Computed values

When K5Sr2As3 (space group I4/mmm) is calculated with PBEsol, the average volume per atom is 34.7 Å³ per atom. We ran PBE+D3(BJ) on a 2D form of BiSbSTe2 (space group R3m) (3-layer slab) (remark: doubtful) and found that its CBM depth below vacuum is 4.03 eV. We ran MACE-MPA-0 (machine-learned potential) on GaAl4As3Sb2 (space group R3m) (remark: without LO-TO splitting) and found that its highest Γ-point phonon frequency is 343 cm^-1. When the W2CoB2(100) surface (space group Immm) (7.9 Å thick) is calculated with PBE, the workfunction is 4.71 eV. When nevskite (bismuth monoselenide) (space group P-3m1) is calculated with r²SCAN+D3(BJ), the cell length a is 4.214 Å and the cell parameter along the c axis is 23.38 Å. In the lab, it shows a = 5.99 Å (298 K). We ran PBEsol on Ni incorporated on the Au sublattice (Ni_Au) in AuAg3 (space group P6_3/mmc) (1 of 6 replaced) and found that its cell length a is 5.690 Å, its cell parameter along the c axis is 4.693 Å, its average distance from the dopant site to its 12 nearest neighbors is 2.809 Å and its relative variation of the volume per atom is -1.595 %. When ordered Lu3Al0.5Ga0.5O6 (space group R-3) is calculated with LDA, the harmonic mean of the directional hole effective masses is 1.913 m_e. We ran WC on the Pt2Pd3(100) surface (space group C2/m) (12.1 Å thick) and found that its workfunction is 5.21 eV. When Cd incorporated on the Li sublattice (Cd_Li) in Li6CaCl8 (space group Fm-3m) (1 of 12 replaced) is calculated with LDA (remark: doubtful), the net spin magnetisation per cell is 0.013 μB and the maximum atom-resolved spin moment is 0.005 μB. We ran PBEsol on C15 Mg2La (space group Fd-3m) and found that its mean density of states in a window of roughly ±0.4 eV centred on EF is 0.999 states/eV per atom. When the platinum(111) surface (20.5 Å thick) is calculated with PET-OMAD-S (machine-learned potential), the surface energy γ is 1.59 J/m^2. Experiment gives Pt (Fm-3m) a mean surface energy of 2.28 J/m² (at the melting point). When scandium aluminate (space group R-3) is calculated with PBEsol, the theoretical band gap is 4.38 eV. When Mo incorporated on the Sc sublattice (Mo_Sc) in ScInAl2O6 (space group R3) (1 of 4 replaced) is calculated with PBE, the substitution energy E_sub is 5.96 eV. We ran PBE on N substituting for O (next to 1 Ge and 2 Hf) in HfGeO4 (space group Cmmm) (12.5% N) and found that its cell length a is 6.587 Å, its b-axis lattice constant is 6.699 Å, its cell parameter along the c axis is 3.108 Å, its average distance from the dopant site to its 3 nearest neighbors is 2.057 Å and its relative variation of the volume per atom is 1.486 %. When a neutral Ge vacancy (site 2 of 2) in SiGe (space group P63mc) (32-atom cell, Ge-rich) is calculated with r2SCAN (remark: doubtful: it includes the strain energy of another functional's geometry), the defect formation energy is 2.93 eV. When the HfFe6Ge6(10-11) surface (space group P6/mmm) (11.3 Å thick) is calculated with PBEsol (remark: not the ground state), the mean density of states in a window of roughly ±0.2 eV centred on EF is 0.895 states/eV per atom, the spin polarization near EF is -29.16 % and the maximum atom-resolved spin moment is 1.921 μB. When the VWN2(100) surface (space group Imm2) (5.7 Å thick) is calculated with r2SCAN (remark: doubtful: it includes the strain energy of another functional's geometry), the surface energy γ is 2.89 J/m^2. When a 2D form of ordered Hf0.5Zr0.5S1.5Se0.5 (space group Cm) (2-layer slab) is calculated with PBE+D3(BJ), the CBM depth below vacuum is 5.25 eV. When a neutral H interstitial (H_i) in ordered Sc0.25Ga0.25Al0.5N (space group Pm) (+3% biaxial strain in the (010) plane ({11-20} of the parent hexagonal lattice), 32-atom supercell) is calculated with HSE06+D3(BJ)-ATM, the theoretical widest band gap in the vicinity of the Fermi level is 2.788 eV, the theoretical electronic gap between occupied and empty levels is 0.712 eV, the net spin magnetisation per cell is 1 μB and the maximum atom-resolved spin moment is 0.224 μB. We ran PBE on cubic niobium carbide and found that its incompressibility is 302 GPa. Experimentally, it has a bulk modulus of 320 GPa (298 K, isothermal). When Ba3Sr3GaBiO2 (space group P-4m2) is calculated with r2SCAN, the mean density of states in a window of roughly ±0.4 eV centred on EF is 0.230 states/eV per atom. We ran r²SCAN+rVV10 on a neutral La vacancy in hexagonal LaCl3 (space group P63/m) (24-atom cell) and found that its net spin magnetisation per cell is 3 μB and its maximum atom-resolved spin moment is 0.355 μB. We ran PBEsol on a neutral N self-interstitial (N_i) in gallium nitride (cell size N_atoms = 36) and found that its largest atomic shift in the host crystal is 0.593 Å. We ran PBE on the Fe2PtNi(010) surface (space group C2/m) (6.7 Å thick) and found that its mean density of states in a window of roughly ±0.2 eV centred on EF is 1.008 states/eV per atom, its spin polarization near EF is -57.42 % and its maximum atom-resolved spin moment is 3.027 μB. When LuYO3 (space group Cm) is calculated with PBEsol, the isotropic shear modulus μ (Hill approximation) is 62.32 GPa, the E_VRH is 162.5 GPa, the highest Γ-point phonon frequency of the simulation cell is 623.1 cm^-1, the Poisson's ratio (Voigt–Reuss–Hill average) is 0.304, the isotropic aggregate VP is 5.296 km s⁻¹ and the speed of sound (shear waves, polycrystal) is 2.811 km s⁻¹. We ran PBEsol on L12 LuPd3 and found that its cell length a is 4.006 Å, its mass per unit volume is 12.77 g/cc, its average nearest-neighbor distance ⟨dNN⟩ is 2.833 Å and its shortest interatomic distance d_min is 2.833 Å. When LuPd3 (Pm-3m) is measured, a = 4.029 Å (diffraction). When ordered Cd0.25Mg0.75Se0.5Te0.5 (space group Cmm2) is calculated with PET-OMAD-S+D3(BJ) (machine-learned potential), the Debye temperature from elastic wave velocities is 174.9 K. When Bi2Te2S (space group R3m) is calculated with PBE+D3(BJ), the cell length a is 4.264 Å, the cell parameter along the c axis is 29.08 Å, the mass per unit volume is 7.671 g/cc, the average nearest-neighbor distance ⟨dNN⟩ is 2.971 Å and the average layer spacing d_avg is 9.694 Å. Experiment gives Bi2Te2S (tetradymite, R-3m) a density of 7.4 g/cm³ (specific gravity of mineral). We ran LDA on CdSn2CuO4 (space group P4mm) and found that its mean density of states in a window of roughly ±0.4 eV centred on EF is 0.229 states/eV per atom. When Se incorporated on the P sublattice (Se_P) (next to 1 Al and 3 Ga) in Ga2AlP3 (space group Cm) (1 of 15 replaced) is calculated with r2SCAN, the theoretical widest band gap in the vicinity of the Fermi level is 1.901 eV and the theoretical electronic gap between occupied and empty levels is 0.000 eV. We ran LDA on ordered Sb2Se0.75S2.25 (space group Pm) (remark: doubtful: it includes the strain energy of another functional's geometry) and found that its alloy formation enthalpy from the Pnma parent compounds Sb2Se3 and Sb2S3 is 1.285 meV per atom. When Ni2Cu5 (space group C2/m) is calculated with EAM (force field), the incompressibility is 148 GPa.